DFT results

ordered Zr0.75Ti0.25O2 (P-4m2), at p = 10 GPa; DFT (PBEsol); average volume per atom: 10.2 Å³/atom
FeSi-type cobalt monosilicide; DFT (PBEsol) (remark: without LO-TO splitting); highest Γ-point phonon frequency: 441 cm^-1 [lab value: highest zone-centre phonon 420 cm⁻¹ (single crystal, infrared reflectivity)]
MoTaSe4, atomically thin sheet, both in-plane lattice constants changed by -2.4%; PBE+rVV10L; near-Fermi-level density of states (DOS, window half-width ≈ 0.2 eV): 0.657 states/eV per atom
AlGa2In3As6 (P3m1); PET-MAD-S 1.6 (machine-learned potential) (remark: without LO-TO splitting); highest Γ-point phonon frequency: 368 cm^-1
cubic HfO2 (Fm-3m), at 4 GPa; DFT (PBEsol); unit-cell parameter a: 5.019 angstrom; calculated density: 11.06 g/cm³; average nearest-neighbour interatomic distance: 2.173 angstrom; mean bond length between the Hf site and its 8 nearest neighbours: 2.173 angstrom [lab value: HfO2 (cubic, Fm-3m) at ambient pressure: density 10.43 g/cm³; HfO2 (fluorite, Fm-3m) at ambient pressure: a = 5.115 Å]
Pt3SSe5, sheet; DFT (PBE) (remark: doubtful); ionisation energy: 5.90 eV
TiCe3O8 (C2/m); r2SCAN meta-GGA; average volume per atom: 12.4 Å³/atom
tungsten mononitride (P-6m2), using the TaN cell parameters; rev-vdW-DF2; near-Fermi-level density of states (DOS, window half-width ≈ 0.2 eV): 0.542 states/eV per atom; average electron speed at the Fermi level: 6.648 10⁵ m/s
Pb2NCl (R-3m); optB88-vdW; average volume per atom: 22.8 Å³/atom
VHfO4 (R-3m); DFT (PBE); near-Fermi-level density of states (DOS, window half-width ≈ 0.2 eV): 0.476 states/eV per atom; spin polarization ratio near the Fermi energy: 100 %; maximum site-projected spin moment: 1.094 Bohr magnetons
TiFeBiPbO6 (Imm2), (100) biaxial strain, ε = -1.5%; DFT (PBEsol); average volume per atom: 12.9 Å³/atom
ordered Ge1.5Si1.5N4 (C2), (010) biaxial strain, ε = -1.2%; PBE0@PBE; computed energy band gap: 5.05 eV
BiBa4AsSb2O12 (I4/mmm), -1% [001] uniaxial strain; PET-MAD-S 1.6 (machine-learned potential); energy relative to the unstrained structure: 0.723 meV/atom; σ (uniaxial, tension positive): -1.628 GPa
Ni3Hf2Si4 (Cmce); DFT (PBE); unit-cell parameter a: 5.183 angstrom; unit-cell parameter b: 13.66 angstrom; lattice parameter c: 6.873 angstrom
Heusler GaMnCo2, +4.5% [110] uniaxial strain; DFT (PBE); net magnetic moment μ: 1.02 μ_B/atom [lab value: unstrained GaMnCo2 (L21, Fm-3m): saturation moment per atom 1.01 μB (spontaneous magnetisation at 4.2 or 5 K)]
rock-salt germanium(II) selenide; DFT (PBE); average volume per atom: 22.7 Å³/atom [lab value: GeSe (Pnma): volume 22.91 Å³/atom (diffraction)]